compound, space group, case, method, remark, result, observed
NbW2Mo, F-43m, "(110) facet, 9.0 Å slab", r2SCAN meta-GGA, -, work function 4.6 eV, -
rhombohedral perovskite lanthanum gallate, -, "Eu_La defect, 25% Eu doping", HSE06 hybrid DFT, -, computed largest energy gap near the Fermi level 3.294 eV; computed energy gap between occupied and unoccupied states 2.068 eV; total spin moment m_s of the cell 6 μB; highest spin magnetic moment among all atomic sites 5.916 μB, undoped LaGaO3 (Pnma): band gap = 4.4 eV
Ta2W3, R-3m, "(0001) facet, 13.9 Å slab", r²SCAN+SOC, doubtful: it includes the strain energy of another functional's geometry, specific surface energy 4.2 J/m2, -
Be5Zn5S8Te2, Cm, "neutral Zn-on-Be antisite (site 3 of 5), 40-atom cell", HSE06 hybrid DFT, -, computed largest energy gap near the Fermi level 1.936 eV; computed energy gap between occupied and unoccupied states 1.936 eV, -
InAsS4, I-4, "Ga_In defect, on 1 of 5 sublattice sites", vdW-DF-C09, -, computed largest energy gap near the Fermi level 1.889 eV; computed energy gap between occupied and unoccupied states 1.889 eV, -
CoPtNiAl, R3m, -, MACE-MPA-0 (machine-learned potential), -, V/N 13 Å³/atom, -
Pt2Ni3CuAl6, Amm2, "Fe substituting for Pt (next to 8 Al, 1 Cu, 1 Ni and 4 Pt), 1 in 4", r2SCAN meta-GGA, -, mean density of states in a window of roughly ±0.4 eV centred on E_F 0.329 states/eV per atom; spin polarization near E_F 0.32 %; total spin moment m_s of the cell 1.25 μB; highest spin magnetic moment among all atomic sites 1.593 μB, -
Ag3AsS4, Pmn21, "Se substituting for S (site 1 of 3), 1 in 16", DFT (PBEsol), -, substitutional energy 0.2 eV, -
wurtzite-stannite copper zinc germanium sulfide, -, "Ir_Zn defect, on 1 of 4 sublattice sites", DFT (PBEsol), "doubtful: the moment doesn't fit the electron count, so bands are partly filled on this k-mesh", total spin moment m_s of the cell 0.617 μB; highest spin magnetic moment among all atomic sites 0.206 μB, -
PdAuIn, R-3m, "(11-20) facet, 6.6 Å slab", MS-B86bl, -, mean density of states in a window of roughly ±0.2 eV centred on E_F 0.342 states/eV per atom, -
copper(II) hexafluorozirconate (CuZrF6), C2/m, -, SevenNet-0 (machine-learned potential), -, V/N 17 Å³/atom, -
SiSb4Te7, P-3m1, "P_Si defect, on 1 of 4 sublattice sites", HSE06 hybrid DFT, -, computed energy gap between occupied and unoccupied states 0.000 eV, -
Cu5Si2S7, C2, "neutral N_i defect, 28-atom supercell, referenced to the pure elements", r2SCAN meta-GGA, -, E_f 2.1 eV, -
Hf3Se4, C2/m, "(010) facet, 8.9 Å slab", DFT (PBEsol), -, work function 4.0 eV, -
PtPd5GeSi2, Amm2, "(010) facet, 5.6 Å slab", r2SCAN meta-GGA, -, mean nearest-neighbour (NN) spacing 2.388 Å; distance between the top and bottom atomic planes of the slab 4.125 Å; min. internuclear distance 2.335 Å, -
Y2Ni6B, -, "(111)-oriented film, thickness ≈ 9 Å, indices referred to the ordered cell, Dy substituted for the outermost Y", DFT (PBEsol), -, work function 3.7 eV, -
Ti5Pd, Cmmm, "W_Ti defect (site 2 of 3), on 1 of 20 sublattice sites", SOGGA, -, mean density of states in a window of roughly ±0.4 eV centred on E_F 1.432 states/eV per atom, -
Hf2RuPdBi2, Fdd2, -, HSE06 hybrid DFT, -, computed largest energy gap near the Fermi level 0.631 eV; computed energy gap between occupied and unoccupied states 0.631 eV, -
NbVO5, Pnma, "In substituting for V, 1 in 4", HSE06 hybrid DFT, -, computed largest energy gap near the Fermi level 1.282 eV; computed energy gap between occupied and unoccupied states 1.275 eV; highest spin magnetic moment among all atomic sites 0.759 μB, -
NaRaIrH6, F-43m, "(110) facet, 8.4 Å slab", DFT (PBEsol), "doubtful: the cells may differ in a second way, such as a distortion that only some of them made, so their differences needn't come from the stated change", specific surface energy 0.4 J/m2, -
HfFePdAl, I-4m2, "Ni_Al defect, on 1 of 8 sublattice sites", r2SCAN meta-GGA, -, mean density of states in a window of roughly ±0.4 eV centred on E_F 0.661 states/eV per atom; total spin moment m_s of the cell 0.001 μB; highest spin magnetic moment among all atomic sites 2.261 μB, -
Ga6PSb4As, C2, -, HSE06 hybrid DFT, -, V/N 26 Å³/atom, -
CoPt2Ni2, R3m, "(11-20) facet, 6.6 Å slab", r2SCAN meta-GGA, -, work function 4.8 eV, -
V8Ru, I4/mmm, "(110) facet, 6.3 Å slab", r2SCAN meta-GGA, -, work function 4.9 eV, -